Computed values

At the WC level, CsCl-type RuSi [Pm-3m] (-1.5% uniaxial strain along [001]) (remark: doubtful) shows a DOS near E_F (about ±0.2 eV) of 0.127 states/eV per atom.
According to GW (G0W0 from PBE), TiCuRbN₂ [#115] (+3% uniaxial strain along [100]) has a computed bandgap energy of 0.7 eV.
At the PBE level, bcc Au (remark: doubtful) shows a calculated density of 17.88 g cm⁻³ and an average nearest-neighbour interatomic distance of 2.875 angstrom. Measurements on Au (Fm-3m) find a density of 19.32 g/cm³ (cast).
According to WC, AgSrOF [#129] has a cell volume per atom of 15 Å³/atom.
At the SevenNet-l3i5 (machine-learned potential) level, HfZrBa₂O₆ [#225] (remark: without LO-TO splitting) shows a highest-frequency Γ mode without LO–TO splitting of 787 cm-1.
According to PET-OMat-S (machine-learned potential), HgPbS₂ [#156] has a heat of formation of -0.2 eV/atom.
According to optB88-vdW, GaAuSeTe [#123] (remark: doubtful: it includes the strain energy of another functional's geometry) has a heat of formation of 0.0 eV/atom.
According to rSCAN, Cd₃Cu₂P₁₀ [#160] (+1% uniaxial strain along [1-100]) has a computed bandgap energy of 1.1 eV.
According to PBEsol, ZnCdMg₄O₆ [#164] (-1% uniaxial strain along [11-20]) has a computed bandgap energy of 2.2 eV.
According to GW (G0W0 from PBE), ZnTe (+1.5% biaxial strain in the (001) plane, other dimensions held) has a computed smallest valence-to-conduction band gap at the same k-point of 1.741 eV. Experimentally, unstrained ZnTe (cubic, F-43m) has a band gap of 2.2 eV (298 K).
According to PBE, hcp Y (+2.4% biaxial strain in the (0001) plane) has a cell volume per atom of 34 Å³/atom. In the lab, unstrained Y (P63/mmc) shows a volume of 33.01 Å³/atom (diffraction).
At the rev-vdW-DF2 level, GeTiSSe3 [P3m1] (at 3 GPa) shows a cell volume per atom of 20 Å³/atom.
According to PBEsol, Al₂Ga₃N₅ [#160] has a harmonic mean of the directional hole effective masses of 0.545 m_0.
According to PBEsol, HfSrN₂ [#129] (at 20 GPa) has a cell volume per atom of 14 Å³/atom.
At the r2SCAN level, SnGe₁₁ [#156] (remark: without LO-TO splitting) shows a highest-frequency Γ mode without LO–TO splitting of 287 cm-1.
According to PBE, Ni4InGe [P-6m2] has a calculated density of 8.947 g cm⁻³, an average nearest-neighbour interatomic distance of 2.445 angstrom, a cell parameter a of 4.183 angstrom, a cell length c of 5.170 angstrom and an avg. 1NN shell distance (Ni site) of 2.613 angstrom.